Q: What does r2SCAN+rVV10 give for Y2NF2 (P-3m1, #164)?
A: The mass per unit volume is 5.51 g/cc, the energy relative to competing phases is 97 meV per atom, the crystal binding energy relative to isolated atoms is 6.19 eV per atom and the DOS at the Fermi level is 0.24 per eV per atom.

Task: estimate the r2SCAN+rVV10 result for Ba2Cu2MgS4 (Fddd).
Answer: atomic volume 22.4 Å3/atom

Task: estimate the DFT-r2SCAN result for the Fe-Pt-Cu compound FePt2Cu (I4/mmm, #139).
Answer: E_f -0.33 eV per atom

Task: estimate the r2SCAN+D4 result for AgBiP2S6 (P-1, #2).
Answer: mass per unit volume 4.30 g/cc and energy relative to competing phases -10 meV per atom

Q: What does PET-OMat, quasi-harmonic to first order, on a structure that the potential relaxed and DFT didn't give for the chromium rhenium oxide Cr2ReO6 (P42/mnm, #136)?
A: The average linear thermal expansion coefficient at room temperature (machine-learning potential) is 4.9 ppm/°C, the average coefficient of linear thermal expansion between 300 and 1000 K from a machine-learned interatomic potential is 6.4 ppm/°C, the thermodynamic Grüneisen parameter at room temperature computed with a machine-learned interatomic potential is 1.01, the αV KT (300 K, ML potential) is 2.85 MPa/K, the linear thermal expansion coefficient along the a axis at room temperature from a machine-learning potential is 7.3 ppm/°C and the MLIP-predicted axial thermal expansion coefficient αb at room temperature is 7.3 ppm/°C.

Q: What does the RPA on formation and cohesion (on PBEsol's orbitals) give for ordered TiGa0.5Al0.5 (P4/mmm, #123)?
A: The cohesive energy E_coh from ACFDT-RPA is 4.10 eV per atom.

Q: What does DFT-r2SCAN give for the Zr-V-Co compound ZrVCo (Cmcm, #63)?
A: The net magnetization is 0.00 μB per atom.

Task: estimate the DFT-r2SCAN result for Zn2VMoO6 (R3).
Answer: atomic volume 10.4 Å3/atom

Q: What does r2SCAN+rVV10 give for the rubidium tin bromide Rb2SnBr4 (Cmce, #64)?
A: The net magnetization is 0.00 μB per atom.

Task: estimate the r2SCAN+rVV10 result for In(OH)3·H2O (Pc).
Answer: net magnetization 0.00 μB per atom

Task: estimate the DFT-r2SCAN result for the sodium gallium oxide Na2Ga2O3 (C2/m, #12).
Answer: mass per unit volume 4.22 g/cc, energy relative to competing phases 17 meV per atom and crystal binding energy relative to isolated atoms 4.12 eV per atom

Q: What does DFT-PBE give for the rubidium neptunium oxide RbNpO4 (Amm2, #38)?
A: The atomic volume is 19.6 Å3/atom.

Q: What does DFT-r2SCAN give for Na2GeO2Te (Cmc21, #36)?
A: The E_f is -1.39 eV per atom.

Q: What does DFT-HSE06 give for the cesium strontium thorium fluoride CsSrThF7 (Amm2, #38)?
A: The theoretical Eg is 7.73 eV.

Task: estimate the DFT-r2SCAN result for the lithium iron gold arsenide Li2FeAuAs2 (P-4m2, #115).
Answer: largest atom-resolved magnetic moment 3.21 Bohr magnetons, spontaneous magnetization 0.00 T and ferromagnetic stabilization energy relative to the lowest competing magnetic order -237 meV per magnetic atom

Task: estimate the DFT-r2SCAN result for the manganese rhodium aluminum silicide Mn2Rh4AlSi (I41/amd, #141).
Answer: largest atom-resolved magnetic moment 3.80 Bohr magnetons, spontaneous magnetization 1.00 T, absolute DOS spin polarization at EF 52 % and ferromagnetic stabilization energy relative to the lowest competing magnetic order 103 meV per magnetic atom

Task: estimate the r2SCAN+rVV10 result for the cesium tantalum selenide CsTaSe3 (Pna21, #33).
Answer: mass per unit volume 6.06 g/cc, energy relative to competing phases -40 meV per atom and crystal binding energy relative to isolated atoms 4.63 eV per atom

Q: What does DFT-r2SCAN give for CuAu-type NiPt?
A: The largest atom-resolved magnetic moment is 0.97 Bohr magnetons, the spontaneous magnetization is 0.57 T, the absolute DOS spin polarization at EF is 61 % and the ferromagnetic stabilization energy relative to the lowest competing magnetic order is 37 meV per magnetic atom.
Experiment gives Ni0.5Pt0.5 (alloy, Fm-3m) an ordered moment of 0.28 μB (for Ni, magnetic diffuse neutron scattering). Experiment gives NiPt (disordered, Fm-3m) a saturation moment per atom of 0.25 μB (disordered, vibrating sample magnetometer).

Task: estimate the DFT-r2SCAN result for Mn2Be3Si (R-3m).
Answer: atomic volume 9.8 Å3/atom

Q: What does DFT-r2SCAN give for MgSnN2 (I41/amd)?
A: The mass per unit volume is 6.36 g/cc and the crystal binding energy relative to isolated atoms is 4.05 eV per atom.

Task: estimate the DFT-PBEsol result for Ra2AcSbO6 (I4/m, #87).
Answer: atomic volume 17.0 Å3/atom

Task: estimate the DFT-r2SCAN result for the strontium iron phosphide SrFeP (P63/mmc, #194).
Answer: theoretical Eg 0.00 eV

Task: estimate the derived from G₀W₀@HSE06 result for Ba2BeH6 (C2) (start: HSE06).
Answer: Eg(G0W0) − Eg(HSE06) 1.43 eV

Q: What does DFT-r2SCAN give for the strontium iron selenide Sr4FeSe5 (P4/nmm, #129)?
A: The net magnetization is 0.00 μB per atom.